Calculated properties

* InP/In0.3125Al0.6875P on In0.6875Al0.3125P(001): HSE06 + SOC barrier height for electrons going from InP to In0.3125Al0.6875P 0.184 eV, barrier height for holes going from InP to In0.3125Al0.6875P 0.294 eV, calculated bandgap of InP 1.41 eV, calculated bandgap of In0.3125Al0.6875P 1.89 eV
* trigonal SrZn2As2 (0001)/trigonal MgI2 (0001): r²SCAN+rVV10 work of separation 0.303 J/m^2, minimum atom–atom distance between film and substrate 3.16 angstrom, interface dipole potential 1.05 eV
* P63/mmc Ru(0001) on Pnma BaBr2(001): r²SCAN+rVV10 minimum atom–atom distance between film and substrate 2.65 angstrom, interface dipole potential 1.80 eV
* monoclinic Sr2CdWO6: r²SCAN atomic volume 13.7 A^3/atom
* P2/c InNbO4(010) on Pnma Sr2Ge(100): r²SCAN+rVV10 work of separation 1.56 J/m^2, minimum atom–atom distance between film and substrate 2.38 angstrom, interface dipole potential 1.60 eV
* arsenene monolayer in contact with In (101): r²SCAN+rVV10 with HSE06 band edges (remark: this method failed a lab check: a barrier's change between two contacts, against spectra) electron Schottky barrier 0.547 eV, hole Schottky barrier 1.56 eV
* D0a TaNi3 (010)/bcc W (110): r²SCAN+rVV10 work of separation 5.43 J/m^2, minimum atom–atom distance between film and substrate 2.28 angstrom, Φ(TaNi3) − Φ(W) -0.226 eV
* cubic PbS (111) grown on cubic GaAs (111)A, lattice match 4: r²SCAN+rVV10 with HSE06 band edges barrier height for holes going from PbS to GaAs -0.230 eV, barrier height for electrons going from GaAs to PbS -1.09 eV
* monoclinic Nb6C5 (11-1)/trigonal SrSb2O6 (11-20): r²SCAN+rVV10 with HSE06 band edges (remark: this method failed a lab check: a barrier's change between two metals on one substrate) electron Schottky barrier 0.675 eV, hole Schottky barrier 4.18 eV
* cubic HfC (100)/orthorhombic ScAlN2 (110) [wurtzite (10-10)], lattice match 2: r²SCAN+rVV10 (remark: this method failed a lab check: work of separation) work of separation 1.61 J/m^2
* film of ScSi on Cd2SeTe (001): r²SCAN interfacial energy -0.335 J/m^2
* orthorhombic BiInO3 (100)/tetragonal AgInS2 (110): r²SCAN+rVV10 work of separation 1.08 J/m^2, minimum atom–atom distance between film and substrate 2.10 angstrom, interface dipole potential -0.419 eV
* cubic TaC (100)/cubic HfC (100): r²SCAN+rVV10 work of separation 4.51 J/m^2, minimum atom–atom distance between film and substrate 2.22 angstrom, Φ(TaC) − Φ(HfC) -0.415 eV
* fcc Ag (100)/cation-ordered rock-salt Li3NbO4 (100): r²SCAN+rVV10 (remark: this method failed a lab check: work of separation) work of separation 0.737 J/m^2
* Mn4FeCo3 (Immm), (015)-oriented surface: r²SCAN surface energy 2.27 J/m^2
* CdBr2 on WS2: r²SCAN+rVV10 with HSE06 band edges barrier height for electrons going from WS2 to CdBr2 0.285 eV
* Ti3Nb/ZrO2: r²SCAN (remark: a learned potential made the glass) Φ_m,vac (separated metal slab) 3.66 eV, unrelaxed work of separation 4.56 J/m^2
* Li2HfF6 (P-31m): r²SCAN atomic volume 10.8 A^3/atom [measured: volume = 11.06 Å³/atom (293 K, diffraction)]
* orthorhombic SrSn (010)/B2 HoMg (100): r²SCAN+rVV10 work of separation 1.14 J/m^2, minimum atom–atom distance between film and substrate 3.12 angstrom, Φ(SrSn) − Φ(HoMg) -0.872 eV
* monoclinic SrBi2O4 (100) grown on cubic CsPbBr3 (110): r²SCAN+rVV10 with HSE06 band edges barrier height for holes going from SrBi2O4 to CsPbBr3 -1.20 eV, barrier height for electrons going from CsPbBr3 to SrBi2O4 1.31 eV
* LaIn0.75Lu0.25O3/KTa0.75Nb0.25O3 on PrScO3(001): a dielectric-dependent hybrid + SOC barrier height for holes going from LaIn0.75Lu0.25O3 to KTa0.75Nb0.25O3 0.192 eV, calculated bandgap of LaIn0.75Lu0.25O3 5.25 eV, calculated bandgap of KTa0.75Nb0.25O3 3.36 eV
* trigonal Sb2Te (0001)/tetragonal CaHCl (001): r²SCAN+rVV10 (remark: this method failed a lab check: work of separation) work of separation 0.229 J/m^2
* Mo3Sn/SiO2: r²SCAN (remark: a learned potential made the glass) WF_eff 4.09 eV, Φ_m,vac (separated metal slab) 4.35 eV, unrelaxed work of separation 0.216 J/m^2
* amorphous Zr0.9Sc0.1O1.95 on GaN: dielectric-dependent PBE0 (remark: a learned potential made the glass) calculated band-gap energy of the gate insulator 5.62 eV